{"formula": "Cd₂PI", "sg": "P3m1, trigonal", "xc": "PBE+D3(BJ)", "lattice constant a [Å]": 4.367, "c lattice constant [Å]": 7.571, "mass density [g/cm^3]": 5.083, "average nearest-neighbour interatomic distance [Å]": 2.608}
{"formula": "ordered Sc₀.₈In₀.₂N", "sg": "R3̄m, rhombohedral", "case": "biaxially strained by +2% in the (0001) plane", "xc": "LDA", "lattice constant a [Å]": 3.236, "c lattice constant [Å]": 38.11, "mass density [g/cm^3]": 5.256, "average nearest-neighbour interatomic distance [Å]": 2.248, "shortest N nearest-neighbour distance [Å]": 2.227, "maximum first-shell N–neighbour separation r_max [Å]": 2.304}
{"formula": "ordered InTe₀.₂₅Se₀.₅S₀.₂₅", "sg": "P3m1, trigonal", "case": "ordering with P3m1 symmetry, 25% of pairs unlike", "xc": "PBE+D3(BJ)", "lattice constant a [Å]": 4.071, "c lattice constant [Å]": 16.77, "mass density [g/cm^3]": 5.360, "average nearest-neighbour interatomic distance [Å]": 2.680}
{"formula": "molybdenum indium selenide (Mo₃InSe₃)", "sg": "P6₃/m, hexagonal", "case": "biaxially strained by -1% in the (0001) plane", "lab value": "unstrained Mo3InSe3 (P63/m): a = 8.88, c = 4.49 Å", "xc": "PBEsol", "lattice constant a [Å]": 8.657, "c lattice constant [Å]": 4.489, "mass density [g/cm^3]": 7.290, "average nearest-neighbour interatomic distance [Å]": 2.683, "shortest Mo nearest-neighbour distance [Å]": 2.584, "maximum first-shell Mo–neighbour separation r_max [Å]": 2.715}
{"formula": "ordered Sn₁.₅Ge₀.₅SiN₄", "sg": "Pm, monoclinic", "case": "biaxially strained by +2% in the (100) plane", "xc": "PBE", "lattice constant a [Å]": 8.266, "b [Å]": 3.268, "c lattice constant [Å]": 8.516, "mass density [g/cm^3]": 4.999, "average nearest-neighbour interatomic distance [Å]": 1.865, "shortest N nearest-neighbour distance [Å]": 1.740}
{"formula": "vanadium copper aluminum oxide (V₃Cu₃AlO₈)", "sg": "C2/m, monoclinic", "xc": "PBE+U", "lattice constant a [Å]": 11.00, "b [Å]": 7.320, "c lattice constant [Å]": 6.025, "lattice parameter β (conventional cell) [deg]": 121.5}
{"formula": "Ta3Co3C", "sg": "Fd-3m", "lab value": "a = 11.618 Å (eta (filled Ti2Ni type))", "xc": "PBE", "lattice constant a [Å]": 11.30}
{"formula": "TiSi₃O₈", "sg": "P4̄m2, tetragonal", "case": "Pmm2 ordered phase", "xc": "r2SCAN", "lattice constant a [Å]": 5.377, "c lattice constant [Å]": 7.714, "mass density [g/cm^3]": 1.937, "average nearest-neighbour interatomic distance [Å]": 1.625}
{"formula": "praseodymium chromium nickel oxide (Pr₂CrNiO₆)", "sg": "P2₁/c, monoclinic", "xc": "PBE+U", "lattice constant a [Å]": 5.506, "b [Å]": 5.629, "c lattice constant [Å]": 9.471, "lattice parameter β (conventional cell) [deg]": 125.1}
{"formula": "Zn₆S₅Se", "sg": "P3m1, trigonal", "xc": "PBEsol", "lattice constant a [Å]": 3.820, "c lattice constant [Å]": 18.76, "mass density [g/cm^3]": 4.424, "average nearest-neighbour interatomic distance [Å]": 2.329}
{"formula": "ordered Ga₀.₆₂₅Al₀.₃₇₅As", "sg": "P3m1, trigonal", "case": "ordering with P3m1 symmetry, 25% of pairs unlike", "xc": "PBE", "lattice constant a [Å]": 4.050, "c lattice constant [Å]": 26.65, "mass density [g/cm^3]": 4.513, "average nearest-neighbour interatomic distance [Å]": 2.483}
{"formula": "LiInBr2I2", "sg": "P2/m", "case": "-1% biaxial strain in the (100) plane", "xc": "PBE+D3(BJ)", "lattice constant a [Å]": 6.672, "b [Å]": 4.045, "c lattice constant [Å]": 6.789, "mass density [g/cm^3]": 4.886, "average nearest-neighbour interatomic distance [Å]": 2.759, "shortest I nearest-neighbour distance [Å]": 2.913}
{"formula": "Zr-Sc compound Zr₃Sc", "sg": "Pm3̄m, cubic", "xc": "PBE", "lattice constant a [Å]": 4.531, "mass density [g/cm^3]": 5.688, "average nearest-neighbour interatomic distance [Å]": 3.204, "shortest Sc nearest-neighbour distance [Å]": 3.204, "maximum first-shell Sc–neighbour separation r_max [Å]": 3.204}
{"formula": "hafnium cobalt nickel silicide (HfCoNiSi₂)", "sg": "I4̄m2, tetragonal", "xc": "PBEsol", "lattice constant a [Å]": 3.688, "c lattice constant [Å]": 9.630, "mass density [g/cm^3]": 8.934, "average nearest-neighbour interatomic distance [Å]": 2.356, "shortest Hf nearest-neighbour distance [Å]": 2.849, "maximum first-shell Hf–neighbour separation r_max [Å]": 3.032}
{"formula": "hafnium zirconium niobium oxide (Hf₂ZrNbO₈)", "sg": "P4̄m2, tetragonal", "case": "-0.75% axial strain in the [110] direction", "xc": "r2SCAN", "lattice constant a [Å]": 3.559, "c lattice constant [Å]": 10.32, "mass density [g/cm^3]": 8.502, "average nearest-neighbour interatomic distance [Å]": 2.050, "shortest Zr nearest-neighbour distance [Å]": 2.064, "maximum first-shell Zr–neighbour separation r_max [Å]": 2.064}
{"formula": "lead mercury zinc telluride (PbHg₂ZnTe₄)", "sg": "Pmm2, orthorhombic", "xc": "PBEsol", "lattice constant a [Å]": 4.527, "b [Å]": 9.724, "c lattice constant [Å]": 6.381, "mass density [g/cm^3]": 7.000, "average nearest-neighbour interatomic distance [Å]": 2.756, "shortest Hg nearest-neighbour distance [Å]": 2.806}
{"formula": "TiTaRuCu", "sg": "F-43m", "case": "at 4 GPa", "xc": "PBE", "lattice constant a [Å]": 6.203, "mass density [g/cm^3]": 10.95, "average nearest-neighbour interatomic distance [Å]": 2.686, "shortest Cu nearest-neighbour distance [Å]": 2.686, "maximum first-shell Cu–neighbour separation r_max [Å]": 2.686, "volume change [%]": -1.971}
{"formula": "yttrium niobium oxide (YNbO₄)", "sg": "P2₁/c, monoclinic", "case": "biaxially strained by -1.2% in the (001) plane", "lab value": "unstrained YNbO4 (β-fergusonite, C2/c): density 5.57 g/cm³ (calculated from cell)", "xc": "r2SCAN", "lattice constant a [Å]": 5.765, "b [Å]": 4.910, "c lattice constant [Å]": 5.830, "mass density [g/cm^3]": 5.263, "average nearest-neighbour interatomic distance [Å]": 2.004, "shortest Y nearest-neighbour distance [Å]": 2.190}
{"formula": "Nb3Ru2Al7", "sg": "Fmmm", "xc": "r2SCAN", "lattice constant a [Å]": 5.470, "b [Å]": 8.194, "c lattice constant [Å]": 16.53, "mass density [g/cm^3]": 6.003, "average nearest-neighbour interatomic distance [Å]": 2.728, "shortest Al nearest-neighbour distance [Å]": 2.735}
{"formula": "baddeleyite-type NbNO", "sg": "P21/c", "case": "-3% uniaxial strain along [001]", "lab value": "NbNO (P21/c): a = 4.97, b = 5.033, c = 5.193 Å (298 K, X-ray diffraction, on the paper's own axes)", "xc": "PBE", "lattice constant a [Å]": 5.020, "b [Å]": 5.092, "c lattice constant [Å]": 5.055, "mass density [g/cm^3]": 6.408, "average nearest-neighbour interatomic distance [Å]": 2.015, "shortest Nb nearest-neighbour distance [Å]": 1.998}
{"formula": "ordered Ca₃Sn₀.₅Ge₀.₅O", "sg": "P4/mmm, tetragonal", "case": "biaxially strained by +1.2% in the (001) plane", "xc": "PBEsol", "lattice constant a [Å]": 6.761, "c lattice constant [Å]": 4.692, "mass density [g/cm^3]": 3.591, "average nearest-neighbour interatomic distance [Å]": 2.565, "shortest Ge nearest-neighbour distance [Å]": 3.325, "maximum first-shell Ge–neighbour separation r_max [Å]": 3.381}
{"formula": "rutile-type RuO₂", "case": "biaxially strained by -1.2% in the (001) plane", "lab value": "unstrained RuO2 (C4 (rutile) type, P42/mnm): a = 4.52, c = 3.12 Å; unstrained RuO2 (tetragonal, P42/mnm): density 6.97 g/cm³ (relative density)", "xc": "r2SCAN", "lattice constant a [Å]": 4.428, "c lattice constant [Å]": 3.140, "mass density [g/cm^3]": 7.176, "average nearest-neighbour interatomic distance [Å]": 1.920, "shortest O nearest-neighbour distance [Å]": 1.920, "maximum first-shell O–neighbour separation r_max [Å]": 1.983}
{"formula": "PdNiSi2", "sg": "Pmc21", "case": "-3% biaxial strain in the (100) plane", "xc": "PBE", "lattice constant a [Å]": 3.532, "b [Å]": 5.752, "c lattice constant [Å]": 5.248, "mass density [g/cm^3]": 6.892, "average nearest-neighbour interatomic distance [Å]": 2.328, "shortest Pd nearest-neighbour distance [Å]": 2.393}
{"formula": "Mn-Co-Pd-Ni compound MnCoPd₃Ni₃", "sg": "P4̄m2, tetragonal", "case": "biaxially strained by -2% in the (001) plane", "xc": "PBE", "lattice constant a [Å]": 3.654, "c lattice constant [Å]": 7.700, "mass density [g/cm^3]": 9.841, "average nearest-neighbour interatomic distance [Å]": 2.562, "shortest Pd nearest-neighbour distance [Å]": 2.579, "maximum first-shell Pd–neighbour separation r_max [Å]": 2.769}
{"formula": "TaNbCo4", "sg": "F-43m", "xc": "PBEsol", "lattice constant a [Å]": 6.636, "mass density [g/cm^3]": 11.58, "average nearest-neighbour interatomic distance [Å]": 2.478}
{"formula": "SnGeO4", "sg": "Cmmm", "xc": "PBEsol", "lattice constant a [Å]": 6.456, "b [Å]": 6.560, "c lattice constant [Å]": 3.054, "mass density [g/cm^3]": 6.557, "average nearest-neighbour interatomic distance [Å]": 1.932}
{"formula": "rubidium silver selenide (Rb₅AgSe₃)", "sg": "P6̄2m, hexagonal", "xc": "PBE", "lattice constant a [Å]": 9.288, "c lattice constant [Å]": 5.129, "mass density [g/cm^3]": 3.345, "average nearest-neighbour interatomic distance [Å]": 3.101}
{"formula": "ordered Sn₀.₂₅Si₁.₂₅Ge₀.₅C", "sg": "Cm, monoclinic", "case": "biaxially strained by +0.75% in the (010) plane", "xc": "r2SCAN", "lattice constant a [Å]": 17.86, "b [Å]": 3.403, "c lattice constant [Å]": 6.028, "mass density [g/cm^3]": 4.310, "average nearest-neighbour interatomic distance [Å]": 2.029, "shortest Si nearest-neighbour distance [Å]": 1.865}
{"formula": "beta-TaNO", "sg": "P2₁/c, monoclinic", "case": "+0.75% axial strain in the [100] direction", "lab value": "TaNO (P21/c): a = 4.968, b = 5.037, c = 5.185 Å (powder, on the paper's own axes)", "xc": "LDA", "lattice constant a [Å]": 4.965, "b [Å]": 4.993, "c lattice constant [Å]": 5.146, "mass density [g/cm^3]": 11.16, "average nearest-neighbour interatomic distance [Å]": 2.016, "shortest O nearest-neighbour distance [Å]": 2.004}
{"formula": "cesium neodymium telluride (CsNdTe₂)", "sg": "R3̄m, rhombohedral", "lab value": "a = 4.614, c = 26.539 Å (diffraction)", "xc": "PBEsol", "remark": "not the ground state", "lattice constant a [Å]": 4.594, "c lattice constant [Å]": 26.30, "mass density [g/cm^3]": 5.517, "average nearest-neighbour interatomic distance [Å]": 3.306}
{"formula": "copper magnesium arsenide (CuMg₄As₃)", "sg": "P6̄m2, hexagonal", "case": "P = 4 GPa", "xc": "PBEsol", "lattice constant a [Å]": 4.513, "c lattice constant [Å]": 8.545, "mass density [g/cm^3]": 4.248, "average nearest-neighbour interatomic distance [Å]": 2.638, "shortest As nearest-neighbour distance [Å]": 2.531, "maximum first-shell As–neighbour separation r_max [Å]": 2.607}
{"formula": "Ag-Cu-Ni-Sn compound AgCu₃Ni₂Sn₂", "sg": "Pm, monoclinic", "case": "biaxially strained by +1% in the (001) plane", "xc": "PBEsol", "lattice constant a [Å]": 5.408, "b [Å]": 4.365, "c lattice constant [Å]": 5.442, "mass density [g/cm^3]": 9.586, "average nearest-neighbour interatomic distance [Å]": 2.597, "shortest Ni nearest-neighbour distance [Å]": 2.610}